Calculated properties

When fluorite-type strontium dichloride is calculated with DFT (PBEsol), the isotropic shear modulus μ (Hill approximation) is 15.07 GPa, the isotropic Young's modulus in the Voigt–Reuss–Hill (VRH) scheme is 40.00 GPa, the elastic constant C11 is 73.47 GPa, the elastic constant C12 is 21.17 GPa and the elastic constant C44 is 10.24 GPa. When SrCl2 (Fm-3m) is measured, the shear modulus is 16.1 GPa (fluorite), the C11 is 70.2 GPa (195 K, ultrasonic pulse echo), the C12 is 16 GPa (fluorite, single crystal, 300 K, ultrasonic) and the C44 is 9.72 GPa (195 K, ultrasonic pulse echo). We ran DFT (r2SCAN) on Cu2ScGaO4 (copper scandium gallium oxide) (space group P-3m1) and found that its isotropic shear modulus μ (Hill approximation) is 53.56 GPa, its isotropic Young's modulus in the Voigt–Reuss–Hill (VRH) scheme is 144.5 GPa, its elastic constant C11 is 229.3 GPa, its elastic constant C12 is 85.83 GPa and its elastic constant C13 is 107.9 GPa. We ran MACE-MPA-0 (machine-learned potential) on Al3As2Sb (space group P3m1) and found that its isotropic shear modulus μ (Hill approximation) is 29.27 GPa, its isotropic Young's modulus in the Voigt–Reuss–Hill (VRH) scheme is 76.67 GPa, its elastic constant C11 is 111.2 GPa, its elastic constant C12 is 45.43 GPa, its elastic constant C13 is 41.94 GPa and its elastic constant C33 is 123.8 GPa. When wurtzite gallium monophosphide (space group P6_3mc) is calculated with RPBE, the isotropic shear modulus μ (Hill approximation) is 47.57 GPa, the isotropic Young's modulus in the Voigt–Reuss–Hill (VRH) scheme is 116.8 GPa, the elastic constant C11 is 142.6 GPa, the elastic constant C12 is 44.78 GPa and the elastic constant C13 is 27.07 GPa. Experimentally, GaP (F-43m) has a shear modulus of 56.5 GPa. Experimentally, GaP (zincblende, F-43m) has a Young's modulus of 142.9 GPa (isotropic polycrystal average). We ran MACE-MPA-0 (machine-learned potential) on Li2NbBiO6 (lithium niobium bismuth oxide) (space group R3) and found that its isotropic shear modulus μ (Hill approximation) is 29.21 GPa, its isotropic Young's modulus in the Voigt–Reuss–Hill (VRH) scheme is 77.55 GPa, its elastic constant C11 is 158.3 GPa, its elastic constant C12 is 75.32 GPa, its elastic constant C13 is 26.49 GPa and its elastic constant C33 is 121.4 GPa. We ran DFT (PBEsol) on In5AlSb4As2 (space group Cm) (remark: doubtful) and found that its isotropic shear modulus μ (Hill approximation) is 20.11 GPa, its isotropic Young's modulus in the Voigt–Reuss–Hill (VRH) scheme is 52.92 GPa, its ν_VRH is 0.316, its theoretical Vickers hardness (Hv, empirical model) is 3.037 GPa, its vL (polycrystal) is 3.698 km/s and its transverse acoustic velocity vT in polycrystalline form is 1.919 km/s. We ran DFT (PBEsol) on CdZn3SeTe3 (space group P3m1) and found that its isotropic shear modulus μ (Hill approximation) is 20.39 GPa, its isotropic Young's modulus in the Voigt–Reuss–Hill (VRH) scheme is 53.72 GPa, its elastic constant C11 is 76.00 GPa, its elastic constant C12 is 36.66 GPa and its elastic constant C13 is 30.17 GPa. When TiMoN2 (titanium molybdenum nitride) (space group P3m1) is calculated with PET-MAD-S 1.6 (machine-learned potential), the isotropic shear modulus μ (Hill approximation) is 31.21 GPa, the isotropic Young's modulus in the Voigt–Reuss–Hill (VRH) scheme is 89.37 GPa, the elastic constant C11 is 287.9 GPa, the elastic constant C12 is 134.5 GPa, the elastic constant C13 is 179.6 GPa and the elastic constant C33 is 507.6 GPa. We ran MACE-MPA-0 (machine-learned potential) on InGaAlP3 (indium gallium aluminum phosphide) (space group Imm2) and found that its isotropic shear modulus μ (Hill approximation) is 39.67 GPa, its isotropic Young's modulus in the Voigt–Reuss–Hill (VRH) scheme is 102.6 GPa, its ν_VRH is 0.293, its theoretical Vickers hardness (Hv, empirical model) is 5.989 GPa, its vL (polycrystal) is 6.040 km/s and its transverse acoustic velocity vT in polycrystalline form is 3.266 km/s. When In3GaP3Sb (space group Pm) is calculated with PET-MAD-S 1.6 (machine-learned potential), the isotropic shear modulus μ (Hill approximation) is 29.45 GPa, the isotropic Young's modulus in the Voigt–Reuss–Hill (VRH) scheme is 75.81 GPa, the ν_VRH is 0.287, the theoretical Vickers hardness (Hv, empirical model) is 4.446 GPa, the vL (polycrystal) is 4.469 km/s and the transverse acoustic velocity vT in polycrystalline form is 2.442 km/s. When VNiSi4 (vanadium nickel silicide) (space group R-3m) is calculated with PET-OMat-S (machine-learned potential), the isotropic shear modulus μ (Hill approximation) is 59.47 GPa, the isotropic Young's modulus in the Voigt–Reuss–Hill (VRH) scheme is 155.1 GPa, the elastic constant C11 is 190.1 GPa, the elastic constant C12 is 115.6 GPa, the elastic constant C13 is 83.87 GPa and the elastic constant C33 is 242.8 GPa. When InCrO3 (indium chromium oxide) (space group Pna2_1) is calculated with MACE-MPA-0 (machine-learned potential), the isotropic shear modulus μ (Hill approximation) is 78.49 GPa, the isotropic Young's modulus in the Voigt–Reuss–Hill (VRH) scheme is 205.2 GPa, the ν_VRH is 0.307, the vL (polycrystal) is 6.626 km/s, the transverse acoustic velocity vT in polycrystalline form is 3.497 km/s and the Debye temperature from elastic constants is 521.6 K. When Ga4PAs2Sb (space group Pm) is calculated with DFT (PBEsol), the isotropic shear modulus μ (Hill approximation) is 39.51 GPa, the isotropic Young's modulus in the Voigt–Reuss–Hill (VRH) scheme is 98.95 GPa, the ν_VRH is 0.252, the theoretical Vickers hardness (Hv, empirical model) is 5.966 GPa, the vL (polycrystal) is 4.811 km/s and the transverse acoustic velocity vT in polycrystalline form is 2.770 km/s. We ran DFT (PBEsol) on ordered Si0.5Ge0.5 (space group P3m1) and found that its isotropic shear modulus μ (Hill approximation) is 53.16 GPa, its isotropic Young's modulus in the Voigt–Reuss–Hill (VRH) scheme is 131.1 GPa, its elastic constant C11 is 160.5 GPa, its elastic constant C12 is 51.05 GPa and its elastic constant C13 is 31.40 GPa. We ran SevenNet-l3i5 (machine-learned potential) on TiAlN2 (space group P-4m2) and found that its isotropic shear modulus μ (Hill approximation) is 68.34 GPa, its isotropic Young's modulus in the Voigt–Reuss–Hill (VRH) scheme is 184.4 GPa, its elastic constant C11 is 318.9 GPa, its elastic constant C12 is 111.8 GPa, its elastic constant C13 is 172.0 GPa and its elastic constant C33 is 282.7 GPa. Experimentally, Ti0.5Al0.5N (alloy) has a Young's modulus of 450 GPa (film, approximate, sputtered coating, residual stress -1.5 GPa). We ran PET-OMat-S+D3(BJ) (machine-learned potential) on Be2SbI (space group P3m1) and found that its isotropic shear modulus μ (Hill approximation) is 19.59 GPa, its isotropic Young's modulus in the Voigt–Reuss–Hill (VRH) scheme is 48.16 GPa, its elastic constant C11 is 89.94 GPa, its elastic constant C12 is 45.72 GPa, its elastic constant C13 is 3.23 GPa and its elastic constant C33 is 33.76 GPa. We ran SevenNet-l3i5 (machine-learned potential) on ZrTaNb2N4 (zirconium tantalum niobium nitride) (space group Pmm2) and found that its isotropic shear modulus μ (Hill approximation) is 145.5 GPa and its isotropic Young's modulus in the Voigt–Reuss–Hill (VRH) scheme is 374.4 GPa. When GeVCSn (space group P3m1) is calculated with PET-OMat-S (machine-learned potential), the isotropic shear modulus μ (Hill approximation) is 14.51 GPa, the isotropic Young's modulus in the Voigt–Reuss–Hill (VRH) scheme is 40.53 GPa, the elastic constant C11 is 80.33 GPa, the elastic constant C12 is 46.99 GPa, the elastic constant C13 is 83.15 GPa and the elastic constant C33 is 132.2 GPa. We ran PET-OMat-S (machine-learned potential) on ThNiPb intermetallic (space group P-62m) and found that its isotropic shear modulus μ (Hill approximation) is 30.24 GPa, its isotropic Young's modulus in the Voigt–Reuss–Hill (VRH) scheme is 81.80 GPa, its elastic constant C11 is 125.0 GPa, its elastic constant C12 is 72.84 GPa, its elastic constant C13 is 74.53 GPa and its elastic constant C33 is 138.6 GPa. We ran PET-OMat-S (machine-learned potential) on InBSb2 (space group P3m1) and found that its isotropic shear modulus μ (Hill approximation) is 15.38 GPa, its isotropic Young's modulus in the Voigt–Reuss–Hill (VRH) scheme is 41.47 GPa, its elastic constant C11 is 57.80 GPa, its elastic constant C12 is 24.88 GPa, its elastic constant C13 is 50.53 GPa and its elastic constant C33 is 98.53 GPa. We ran PET-MAD-S 1.6 (machine-learned potential) on ordered InP0.2As0.8 (space group I-4m2) and found that its isotropic shear modulus μ (Hill approximation) is 24.82 GPa, its isotropic Young's modulus in the Voigt–Reuss–Hill (VRH) scheme is 65.04 GPa, its elastic constant C11 is 96.37 GPa, its elastic constant C12 is 28.00 GPa, its elastic constant C13 is 46.84 GPa and its elastic constant C33 is 78.07 GPa. When Co2NiCu intermetallic (space group P-6m2) is calculated with SevenNet-0 (machine-learned potential), the isotropic shear modulus μ (Hill approximation) is 65.22 GPa, the isotropic Young's modulus in the Voigt–Reuss–Hill (VRH) scheme is 178.4 GPa, the elastic constant C11 is 337.0 GPa, the elastic constant C12 is 214.1 GPa, the elastic constant C13 is 144.4 GPa and the elastic constant C33 is 351.8 GPa. When HfNbC2 (hafnium niobium carbide) (space group Fd-3m) is calculated with MACE-MPA-0 (machine-learned potential), the isotropic shear modulus μ (Hill approximation) is 193.3 GPa, the isotropic Young's modulus in the Voigt–Reuss–Hill (VRH) scheme is 478.9 GPa, the largest normal-mode wavenumber at the simulation cell's Brillouin-zone center is 675.5 cm-1 and the energy relative to the ordered R-3m structure is 1.758 meV per atom. When Zn2WGeO6 (space group R3) is calculated with PET-OMAD-S (machine-learned potential), the isotropic shear modulus μ (Hill approximation) is 42.87 GPa, the isotropic Young's modulus in the Voigt–Reuss–Hill (VRH) scheme is 113.3 GPa, the elastic constant C11 is 184.0 GPa, the elastic constant C12 is 88.33 GPa, the elastic constant C13 is 73.31 GPa and the elastic constant C33 is 133.5 GPa. We ran DFT (PBEsol) on CdO (space group P42/mnm) and found that its isotropic shear modulus μ (Hill approximation) is 13.61 GPa, its isotropic Young's modulus in the Voigt–Reuss–Hill (VRH) scheme is 38.89 GPa, its elastic constant C11 is 92.59 GPa, its elastic constant C12 is 80.58 GPa, its elastic constant C13 is 97.63 GPa and its elastic constant C33 is 157.1 GPa. We ran MACE-MPA-0 (machine-learned potential) on WMoO4 (space group Cmmm) (remark: doubtful: it relaxed to a cell whose proportions differ from the given one's by over 8%) and found that its isotropic shear modulus μ (Hill approximation) is 69.42 GPa, its isotropic Young's modulus in the Voigt–Reuss–Hill (VRH) scheme is 187.1 GPa, its ν_VRH is 0.348, its vL (polycrystal) is 6.269 km/s, its transverse acoustic velocity vT in polycrystalline form is 3.028 km/s and its Debye temperature from elastic constants is 435.8 K. When CsCl-type ZnY is calculated with MACE-MPA-0 (machine-learned potential), the isotropic shear modulus μ (Hill approximation) is 31.19 GPa, the isotropic Young's modulus in the Voigt–Reuss–Hill (VRH) scheme is 79.11 GPa, the elastic constant C11 is 83.08 GPa, the elastic constant C12 is 43.72 GPa, the elastic constant C44 is 42.48 GPa and the ν_VRH is 0.268. In experiments on it, the C11 is 99.7 GPa (single crystal, single-crystal measurement), the C12 is 46.5 GPa (single crystal, single-crystal measurement) and the C44 is 47.3 GPa (single crystal, single-crystal measurement). When Ir4GeSi3 (space group Pm) is calculated with PET-OMat-S (machine-learned potential), the isotropic shear modulus μ (Hill approximation) is 79.40 GPa, the isotropic Young's modulus in the Voigt–Reuss–Hill (VRH) scheme is 210.1 GPa, the ν_VRH is 0.323, the vL (polycrystal) is 4.858 km/s, the transverse acoustic velocity vT in polycrystalline form is 2.484 km/s and the Debye temperature from elastic constants is 336.5 K. When Ta2Cr2CN3 (space group C2/m) is calculated with MACE-MPA-0 (machine-learned potential), the isotropic shear modulus μ (Hill approximation) is 114.5 GPa, the isotropic Young's modulus in the Voigt–Reuss–Hill (VRH) scheme is 287.2 GPa, the ν_VRH is 0.254, the vL (polycrystal) is 5.515 km/s, the transverse acoustic velocity vT in polycrystalline form is 3.167 km/s and the Debye temperature from elastic constants is 495.3 K. We ran PET-OMAD-S+D3(BJ) (machine-learned potential) on K3P (tripotassium phosphide) (space group P6_3/mmc) and found that its isotropic shear modulus μ (Hill approximation) is 9.30 GPa, its isotropic Young's modulus in the Voigt–Reuss–Hill (VRH) scheme is 23.66 GPa, its elastic constant C11 is 33.15 GPa, its elastic constant C12 is 14.00 GPa, its elastic constant C13 is 5.21 GPa and its elastic constant C33 is 40.21 GPa. We ran DFT (PBE) on ZnGeN2 (zinc germanium dinitride) (space group R3m) and found that its isotropic shear modulus μ (Hill approximation) is 74.13 GPa, its isotropic Young's modulus in the Voigt–Reuss–Hill (VRH) scheme is 189.9 GPa, its elastic constant C11 is 259.8 GPa, its elastic constant C12 is 106.8 GPa, its elastic constant C13 is 69.62 GPa and its elastic constant C33 is 289.9 GPa. We ran MACE-MPA-0 (machine-learned potential) on MnAsS (space group Pnma) (remark: not the ground state) and found that its isotropic shear modulus μ (Hill approximation) is 9.68 GPa, its isotropic Young's modulus in the Voigt–Reuss–Hill (VRH) scheme is 25.98 GPa, its ν_VRH is 0.343, its vL (polycrystal) is 3.062 km/s, its transverse acoustic velocity vT in polycrystalline form is 1.499 km/s and its Debye temperature from elastic constants is 182.2 K.